DFT (PBEsol) gives La3In2Ga in P-3m1 a volume of 28.3 Å³/atom.

DFT (PBEsol) gives hcp hafnium in P63/mmc a volume of 21.5 Å³/atom. In the lab, it shows a volume of 22.38 Å³/atom (diffraction).

r2SCAN meta-GGA predicts that WCu6Ti5 in Cmmm has a formation energy of 0.02 eV/atom.

HSE06+D3(BJ) predicts that Sn4SSe6Te in P3m1 (+4.5% strain along [11-20], no Poisson relaxation) has a density of states within about 0.4 eV of the Fermi level of 0.088 states/eV per atom.